DFT results

Calculations on trigonal CrNb₂CN₂ (P3̄m1, trigonal) with LDA (VWN) yield a net moment of 0.44 μB/atom.
With DFT (r2SCAN), we obtain for HfTiGe2O8 (I-4) (-1.6% biaxial strain in the (001) plane) a lattice constant a of 4.702 Å, a lattice constant c of 10.54 Å, a density of 7.120 g/cm³, a mean distance to the nearest neighbour of 1.808 Å, a shortest distance from Hf to its first shell of neighbours of 2.060 Å and a longest distance from Hf to its first shell of neighbours of 2.271 Å.
Calculations on tetragonal ZrNbTi₂V₂Ru₂ (P4̄m2, tetragonal) with DFT (PBEsol) yield a density of states within about 0.4 eV of the Fermi level of 1.160 states/eV per atom and a largest spin moment on one atom of 1.001 μB.
Calculations on Sc3Fe2Au (P4/mmm) with DFT (PBEsol) yield a shear modulus (Hill average) of 49.52 GPa, a Young's modulus (Hill average) of 131.3 GPa, an elastic constant C11 of 217.7 GPa, an elastic constant C12 of 70.29 GPa, an elastic constant C13 of 97.10 GPa and an elastic constant C33 of 168.0 GPa.
Calculations on trigonal SrPbMgH₆ (P3m1, trigonal) with PET-MAD-S 1.6 (machine-learned potential) yield an elastic constant C44 of 16.83 GPa, a Poisson's ratio (Hill average) of 0.274, a longitudinal speed of sound in a polycrystal of 3.340 km/s, a transverse speed of sound in a polycrystal of 1.864 km/s and an elastic Debye temperature of 263.4 K.
With r²SCANh, we obtain for monoclinic C₁₀H₂₂Cl₄Se₂Sn (C2/c, monoclinic) (under 0.5 GPa) a theoretical band gap of 3.97 eV.
With SCAN+rVV10, we obtain for monoclinic C₄H₆O (C2/c, monoclinic) a volume of 7.9 Å³/atom. As measured, C4H6O (C2/c) has a volume of 9.19 Å³/atom (200 K, diffraction).
With MACE-MPA-0 (machine-learned potential), we obtain for orthorhombic Pd₅AuIn₄ (Immm, orthorhombic) a lowest optical phonon at the zone centre (negative if imaginary) of 24.31 cm⁻¹.